crystal  space group  case  method  remark  net magnetization [μB/atom]  measured
trigonal PdNi(10-10) slab  P-3m1  thickness t = 9.2 Å  DFT (LDA)  -  0.49  -
tetragonal HfCoNiSi$_{2}$  I-4m2  -  DFT-PBE  -  0.13  -
trigonal VTeSe  P3m1  2D sheet, thickness of 3 layers  PBE+D3(BJ)  -  0.26  -
tetragonal Mn$_{2}$CdSi  P4/mmm  -  RPBE  -  1.16  -
monoclinic Fe$_{2}$Co$_{5}$  C2/m  -  DFT-PBEsol  -  1.88  -
monoclinic NaCr$_{2}$S$_{4}$  P2/m  -  DFT-PBE  -  0.71  -
fcc elemental iron  Fm-3m  -  PW91  not the ground state  1.12  Fe (fcc, Fm-3m): saturation moment per atom = 2.5 μB (film, metastable fcc, epitaxial, high-spin, lattice constant 3.65 A)
ZrVSe2Te2  Pm  sheet, 1 layer  PBE+D3(BJ)  -  0.23  -
cubic BaSrNiWO$_{6}$  F-43m  -  DFT-PBEsol  -  0.20  -
Mn$_{2}$PdNi  -  (110) surface slab, thickness ≈ 8 Å, indices referred to the ordered cell  DFT-PBE  -  2.18  -
WVSe4  -  sheet  DFT-PBEsol  -  0.10  -
tetragonal YMnAl(100) slab  P4/nmm  thickness t = 6.3 Å  DFT-PBEsol  -  0.74  -
tetragonal TiNbO$_{4}$  I-4m2  -  DFT (LDA)  -  0.07  -
MgMnZn$_{2}$Cl$_{8}$  -  2D sheet  DFT (LDA)  -  0.42  -
monoclinic IrCo$_{4}$  C2/m  -  DFT-PBE  -  1.39  -
rhombohedral MnCo$_{3}$  R-3m  -  DFT-PBEsol  -  1.95  Co0.75Mn0.25 (alloy, Fm-3m): saturation moment per atom = 0.5 μB (magnetisation)
ZrV  Pm-3m  -  DFT-PBE  -  1.11  -
orthorhombic MnCoF$_{4}$(100) slab  Cmmm  thickness t = 10.1 Å  DFT-r2SCAN  not the ground state; doubtful: the run may have ended in a false, metastable or unconverged electronic or spin state  1.32  -
trigonal Fe$_{3}$SSe$_{2}$  P3m1  -  PBE+D3(BJ)  -  0.69  -
MnMoO4  P2/c  (001) surface, 7.1 Å film  DFT-r2SCAN  not the ground state  0.61  -
monoclinic AgP$_{2}$VSe$_{6}$  C2  2D sheet, thickness 1 layer  rev-vdW-DF2  -  0.20  -
FeCo2Pt  Pmmm  -  DFT-PBEsol  -  1.59  -
cubic NbMn$_{2}$Al(110) slab  Fm-3m  thickness t = 4.2 Å  DFT-PBE  -  0.86  -
cubic nickelous oxide(001) slab  -  thickness t = 12.6 Å  DFT-PBE  not the ground state; doubtful: the run may have ended in a false, metastable or unconverged electronic or spin state  0.65  -
CsCl-type CrFe  -  -  DFT-PBEsol  -  0.93  Fe0.5Cr0.5 (alloy, Im-3m): saturation moment per atom = 0.93 μB (saturation magnetisation at 0 K)
monoclinic MnFe$_{2}$Ni$_{3}$(001) slab  P2/m  thickness t = 18.2 Å  DFT-PBEsol  -  1.62  -
orthorhombic CrGeTe$_{2}$(001) slab  Pnnm  thickness t = 8.1 Å  DFT-PBE  -  1.00  -
rhombohedral YTiO$_{3}$  R3c  -  DFT-PBEsol  -  0.20  YTiO3 (phase not stated): saturation moment per atom = 0.168 μB (4.2 K, b and c are easy axes, magnetization)
cubic Co$_{2}$FeAl  Fm-3m  -  DFT-PBE  -  1.24  saturation moment per atom = 1.23 μB (L2_1)
CsCl-type VFe(110) slab  -  thickness t = 8.0 Å  AM05  -  0.04  -
trigonal MnHgSeTe  P3m1  -  DFT-PBEsol  not the ground state  1.23  -
α-manganous sulfate  -  -  DFT-PBE  -  0.83  -